{"formula": "RbKOsO₂F₄", "sg": "Cm", "case": "at 12 GPa", "xc": "r²SCAN", "volume [Å3/atom]": 12.7}
{"formula": "LiH₄PCO₃", "sg": "P2₁/c", "xc": "r2SCAN+D3(BJ)-ATM", "volume [Å3/atom]": 9.7, "experiment": "volume = 9.95 Å³/atom (85 K, diffraction)"}